| compound | symmetry | measured | theory | result |
|---|---|---|---|---|
| Zr2CuHg | No. 123 | - | PET-OMat-S (machine-learned potential) | C44 48.43 GPa; Poisson's ratio (Hill) 0.391; longitudinal sound velocity v_l (polycrystalline) 3.813 km s⁻¹; polycrystalline transverse sound velocity 1.614 km s⁻¹; Debye temperature from elastic wave velocities 202.1 K |
| MgY2HfO6 | No. 146 | - | SevenNet-0 (machine-learned potential) | C44 59.95 GPa; Poisson's ratio (Hill) 0.291; longitudinal sound velocity v_l (polycrystalline) 5.817 km s⁻¹; polycrystalline transverse sound velocity 3.158 km s⁻¹; Debye temperature from elastic wave velocities 445.5 K |
| ScRh2NiB | No. 123 | - | MACE-MPA-0 (machine-learned potential) | C44 40.06 GPa; Poisson's ratio (Hill) 0.338; longitudinal sound velocity v_l (polycrystalline) 5.719 km s⁻¹; polycrystalline transverse sound velocity 2.828 km s⁻¹; Debye temperature from elastic wave velocities 399.1 K |
| Rb2Li2SrP2 | No. 166 | - | PBEsol | C44 0.46 GPa; Poisson's ratio (Hill) 0.208 |
| HgB2C8N8 | No. 164 | - | rVV10 | C44 4.91 GPa; Poisson's ratio (Hill) 0.356 |
| Al5P3Sb2 | R3m | - | PET-OMAD-S (machine-learned potential) | C44 30.32 GPa; Poisson's ratio (Hill) 0.293; empirical-model Hv 4.846 GPa; longitudinal sound velocity v_l (polycrystalline) 5.751 km s⁻¹; polycrystalline transverse sound velocity 3.110 km s⁻¹; Debye temperature from elastic wave velocities 360.3 K |
| TaNbC2 | P-6m2 | - | MACE-MPA-0 (machine-learned potential) | C44 108.4 GPa; Poisson's ratio (Hill) 0.375; longitudinal sound velocity v_l (polycrystalline) 6.400 km s⁻¹; polycrystalline transverse sound velocity 2.859 km s⁻¹; Debye temperature from elastic wave velocities 407.8 K |
| Lu4Al3N7 | R3m | - | PET-OMat-S (machine-learned potential) | C44 124.5 GPa; Poisson's ratio (Hill) 0.250; longitudinal sound velocity v_l (polycrystalline) 6.160 km s⁻¹; polycrystalline transverse sound velocity 3.557 km s⁻¹; Debye temperature from elastic wave velocities 523.9 K |
| NaPt2Se3 | R-3m | - | PET-OMat-S (machine-learned potential) | C44 4.75 GPa; Poisson's ratio (Hill) 0.313; longitudinal sound velocity v_l (polycrystalline) 2.397 km s⁻¹; polycrystalline transverse sound velocity 1.251 km s⁻¹; Debye temperature from elastic wave velocities 144.9 K |
| CdZnAl4O8 | R3m | - | Hartree-Fock | C44 69.51 GPa; maximum phonon frequency at Γ (simulation cell) 914.5 cm⁻¹; Poisson's ratio (Hill) 0.327; longitudinal sound velocity v_l (polycrystalline) 8.106 km s⁻¹; polycrystalline transverse sound velocity 4.113 km s⁻¹; Debye temperature from elastic wave velocities 636.8 K |
| Be2HgZn3Te6 | No. 156 | - | MACE-MPA-0 (machine-learned potential) | C44 17.71 GPa; Poisson's ratio (Hill) 0.315; longitudinal sound velocity v_l (polycrystalline) 3.715 km s⁻¹; polycrystalline transverse sound velocity 1.931 km s⁻¹; Debye temperature from elastic wave velocities 210.6 K |
| Sn5STe4 | No. 166 | - | MACE-MPA-0 (machine-learned potential) | C44 32.18 GPa; Poisson's ratio (Hill) 0.285; longitudinal sound velocity v_l (polycrystalline) 3.333 km s⁻¹; polycrystalline transverse sound velocity 1.827 km s⁻¹; Debye temperature from elastic wave velocities 193.0 K |
| TaPt6Al | No. 123 | - | EAM (force field) | C44 64.15 GPa; Poisson's ratio (Hill) 0.408; longitudinal sound velocity v_l (polycrystalline) 3.873 km s⁻¹; polycrystalline transverse sound velocity 1.523 km s⁻¹; Debye temperature from elastic wave velocities 206.5 K |
| NaAlI4 | I-4 | - | PET-OMat-S (machine-learned potential) | C44 2.99 GPa; Poisson's ratio (Hill) 0.261; longitudinal sound velocity v_l (polycrystalline) 1.329 km s⁻¹; polycrystalline transverse sound velocity 0.755 km s⁻¹; Debye temperature from elastic wave velocities 67.37 K |
| NaAg2ScCl6 | No. 146 | - | PET-OMat-S (machine-learned potential) | C44 6.70 GPa; Poisson's ratio (Hill) 0.390; longitudinal sound velocity v_l (polycrystalline) 3.293 km s⁻¹; polycrystalline transverse sound velocity 1.397 km s⁻¹; Debye temperature from elastic wave velocities 161.0 K |
| MgHfRuRh | F-43m | - | PBEsol | C44 80.30 GPa; Drude plasma energy ħω_p averaged over directions 5.566 eV; bulk resistivity × MFP, directional mean 9.367 10⁻¹⁶ Ω m²; Poisson's ratio (Hill) 0.298; longitudinal sound velocity v_l (polycrystalline) 5.093 km s⁻¹; polycrystalline transverse sound velocity 2.731 km s⁻¹ |
| Zr3Ti3Ge2P | No. 189 | - | PET-OMat-S (machine-learned potential) | C44 102.8 GPa; Poisson's ratio (Hill) 0.241; longitudinal sound velocity v_l (polycrystalline) 6.269 km s⁻¹; polycrystalline transverse sound velocity 3.663 km s⁻¹; Debye temperature from elastic wave velocities 464.9 K |
| MgSiO3 | No. 161 | MgSiO3 (Pnma): transverse speed of sound 6.56 km/s (isotropic average of Brillouin elastic constants); MgSiO3 (bridgmanite, Pnma): longitudinal speed of sound 10.94 km/s; MgSiO3 (enstatite, Pbca): Debye temperature 731 K (from elastic constants, from room-temperature mean sound velocity); MgSiO3 (orthorhombic): Poisson's ratio 0.216 (single crystal, 298 K, Hill average from single-crystal elastic constants, Brillouin scattering) | PET-OMat-S (machine-learned potential) | C44 125.5 GPa; Poisson's ratio (Hill) 0.239; longitudinal sound velocity v_l (polycrystalline) 10.11 km s⁻¹; polycrystalline transverse sound velocity 5.924 km s⁻¹; Debye temperature from elastic wave velocities 953.2 K |
| MgCdZnSe3 | No. 156 | - | MACE-MPA-0 (machine-learned potential) | C44 14.86 GPa; Poisson's ratio (Hill) 0.331; longitudinal sound velocity v_l (polycrystalline) 3.929 km s⁻¹; polycrystalline transverse sound velocity 1.973 km s⁻¹; Debye temperature from elastic wave velocities 219.6 K |
| Ti3IrAgIn3 | No. 174 | - | PBEsol | C44 72.76 GPa; Poisson's ratio (Hill) 0.275; longitudinal sound velocity v_l (polycrystalline) 4.674 km s⁻¹; polycrystalline transverse sound velocity 2.603 km s⁻¹; Debye temperature from elastic wave velocities 329.1 K |
| Al8As5Sb3 | No. 160 | - | PET-OMAD-S (machine-learned potential) | C44 29.39 GPa; Poisson's ratio (Hill) 0.272; empirical-model Hv 4.838 GPa; longitudinal sound velocity v_l (polycrystalline) 5.090 km s⁻¹; polycrystalline transverse sound velocity 2.849 km s⁻¹; Debye temperature from elastic wave velocities 322.3 K |
| HgZn3SSe3 | No. 156 | - | MACE-MPA-0 (machine-learned potential) | C44 16.67 GPa; Poisson's ratio (Hill) 0.331; longitudinal sound velocity v_l (polycrystalline) 3.771 km s⁻¹; polycrystalline transverse sound velocity 1.894 km s⁻¹; Debye temperature from elastic wave velocities 218.0 K |
| Ba4MgS5 | No. 166 | - | PET-OMAD-S+D3(BJ) (machine-learned potential) | C44 40.10 GPa; Poisson's ratio (Hill) 0.304; longitudinal sound velocity v_l (polycrystalline) 4.403 km s⁻¹; polycrystalline transverse sound velocity 2.338 km s⁻¹; Debye temperature from elastic wave velocities 257.6 K |
| Cu2PS4 | No. 121 | - | SevenNet-l3i5 (machine-learned potential) | C44 22.33 GPa; Poisson's ratio (Hill) 0.355; longitudinal sound velocity v_l (polycrystalline) 4.106 km s⁻¹; polycrystalline transverse sound velocity 1.945 km s⁻¹; Debye temperature from elastic wave velocities 241.0 K |